## MnPdO4 in C2/m
HSE06 results
remark: not the ground state
theoretical Eg: 2.63 eV

## RuPtNi₃Al₅(110) surface in P4mm, no. 99, 4.2-Å-thick slab
HSE06 results
theoretical Eg: 0.00 eV

## Ta₄PtNi in P4/mcc, no. 124
HSE06 results
theoretical Eg: 0.00 eV

## W4Mo4SeSTe14 in P1
r2SCAN+rVV10 results
theoretical Eg: 0.75 eV

## fcc Ni(111) surface, 18.0-Å-thick slab
LDA results
theoretical Eg: 0.00 eV
experiment: bulk Ni (Fm-3m): band gap 0 eV (a metal, no gap)

## Ti₃MnO₈ in Cm, no. 8
PBEsol results
theoretical Eg: 0.90 eV

## In₅Sn₆(110) surface in C2/m, no. 12, 5.4-Å-thick slab
HSE06 results
theoretical Eg: 0.00 eV

## Li₂TlAsI₆(112̄0) surface in R3̄, no. 148, 10.8-Å-thick slab
HSE12s results
theoretical Eg: 2.52 eV

## AuPd₂InSn₂, film with its surfaces parallel to the (101̄0) planes, ca. 12 Å thick, in the ordered crystal's own setting, outermost Sn sites occupied by Pb
HSE06 results
theoretical Eg: 0.00 eV

## Sn₂GeSi(110) surface in I4̄2d, no. 122, slab thickness 8.6 Å, H-passivated
PBEsol results
theoretical Eg: 0.89 eV

## TiNb₄(001) surface in C2/m, no. 12, 8.3-Å-thick slab
HSE06 results
theoretical Eg: 0.00 eV

## Au₄InSb₃ in Cmmm, no. 65
r²SCAN results
theoretical Eg: 0.00 eV